Computed values

Calculations on GaIn2P3 (space group Cmcm) with PBEsol yield a formation enthalpy of 0.0 eV/atom. With r²SCAN, we obtain for NbO6Sr2Ti (space group I4/m) (+2% uniaxial strain along [100], other dimensions held) an electronic DOS in a window of about ±0.2 eV centered on the Fermi energy of 0.223 states/eV per atom, an E_strain of 4.232 meV atom⁻¹ and a longitudinal stress in uniaxial tension (+) or compression (−) of 5.733 GPa. With PBE+U, we obtain for GaMnO6Sr3 (space group C2/c) a unit-cell parameter a of 9.334 angstrom, a lattice parameter b of 9.819 angstrom, a unit-cell edge length c of 6.716 angstrom and a β angle of the conventional unit cell of 94.00 deg. With GFN1-xTB (tight binding), we obtain for rock-salt AgCl (+2.4% biaxial strain in the (111) plane, other dimensions held) a CBM effective mass of 0.81 m_0. Measurements on unstrained AgCl (Fm-3m) find an electron mass of 0.41 m_e (polaron). With LDA, we obtain for CoFeNiPt (space group Pmmm) (-2% uniaxial strain along [010]) a magnetic moment per atom of 1.3 μB per atom. When unstrained Fe0.25Co0.25Ni0.25Pt0.25 (alloy, Fm-3m) is measured, the saturation moment per atom is 1.464 μB (magnetization isotherm at 50 K). With PBEsol, we obtain for wurtzite InN (+2.4% uniaxial strain along [0001]) a mean atomic volume of 16 Å^3/atom. Experimentally, unstrained InN (P63mc) has a volume of 15.39 Å³/atom (diffraction). With AM05+U, we obtain for sulvanite Cu3NbS4 (space group P-43m) a lowest zone-center optical phonon frequency (negative if imaginary) of 93.09 cm⁻¹. With PBE, we obtain for WSe3 (space group P6/mmm) an electronic DOS in a window of about ±0.4 eV centered on the Fermi energy of 0.751 states/eV per atom. With HSE06@PBE, we obtain for 3C-CSi (space group F-43m) (+2% biaxial strain in the (001) plane, other dimensions held) a calculated electronic band gap of 2.1 eV. In the lab, unstrained CSi (3C, F-43m) shows a band gap of 2.23 eV (300 K). Calculations on ordered Mg0.6Cd0.4O (space group Immm) (+3% biaxial strain in the (001) plane) with PBE yield a direction-averaged hole mass mh (harmonic mean) of 1.706 m_0. Calculations on Na4O4Sn (space group P-1) with HSE06@PBE yield a calculated minimum direct band gap of 3.755 eV. Calculations on AlO3Sc (space group I4/mcm) with SCAN yield a calculated electronic band gap of 3.2 eV.